formula  space group  case  theory  remark  result  expt.
Zn₂MgO₃  P3m1  gallium incorporated on the zinc sublattice (site 4 of 4), substituted fraction x = 1/16  DFT (PBEsol)  -  theoretical maximum bandgap in the neighbourhood of the Fermi energy 0.837 eV; theoretical E_gap (HOMO-LUMO) 0.000 eV  Zn2MgO3 (alloy, P63mc): band gap = 3.99 eV (film, optical transmission)
chalcopyrite ZnSiAs₂  I4̄2d  lead incorporated on the zinc sublattice, substituted fraction x = 1/10  hybrid DFT (HSE06)  -  theoretical maximum bandgap in the neighbourhood of the Fermi energy 0.811 eV; theoretical E_gap (HOMO-LUMO) 0.753 eV  undoped ZnSiAs2 (chalcopyrite, I-42d): band gap = 1.7 eV (298 K)
Al₂ZnO₄ spinel  -  silver incorporated on the zinc sublattice, substituted fraction x = 1/8  DFT (r2SCAN)  -  theoretical maximum bandgap in the neighbourhood of the Fermi energy 3.789 eV; theoretical E_gap (HOMO-LUMO) 0.000 eV  -
Sn₃HfS₇Se  R3m  gallium incorporated on the tin sublattice, substituted fraction x = 1/12  hybrid DFT (HSE06)  -  theoretical maximum bandgap in the neighbourhood of the Fermi energy 1.357 eV; theoretical E_gap (HOMO-LUMO) 0.000 eV  -
double perovskite La₂MgGeO₆  -  phosphorus incorporated on the germanium sublattice, substituted fraction x = 1/4  hybrid DFT (HSE06)  -  theoretical maximum bandgap in the neighbourhood of the Fermi energy 5.497 eV; theoretical E_gap (HOMO-LUMO) 0.000 eV  -
PbIn₂CaCl₆  R3  -  PBE0-1/3  -  theoretical maximum bandgap in the neighbourhood of the Fermi energy 5.450 eV; theoretical E_gap (HOMO-LUMO) 5.450 eV  -
TlNaCs₂F₆  Fm3̄m  oxygen incorporated on the fluorine sublattice, 4.17% O doping  hybrid DFT (HSE06)  doubtful  theoretical maximum bandgap in the neighbourhood of the Fermi energy 3.718 eV  -
MgCd2STe2  Cm  -  HSE06+SOC  -  theoretical maximum bandgap in the neighbourhood of the Fermi energy 1.520 eV; theoretical E_gap (HOMO-LUMO) 1.520 eV  -